Q: What does GGA-PBEsol give for open-framework Si (Si24) [Cmcm] (-0.8% uniaxial strain along [001])?
A: The volume is 22 Å³/atom.
As measured, unstrained Si (Fd-3m) has a volume of 20.02 Å³/atom (298 K, diffraction).

Q: What does GGA-PBEsol give for Ga₅Al₂As₃Sb₄ [R3m]?
A: The volume is 26 Å³/atom.

Task: estimate the PET-OMat-S (machine-learned potential) result for Cr₃Ni [Pm-3n] (biaxial ε_∥ = +0.5%, (001) plane).
Answer: volume 11 Å³/atom

Task: estimate the r²SCAN result for Cu₂ZnGeTe₄ [Aem2].
Answer: volume 27 Å³/atom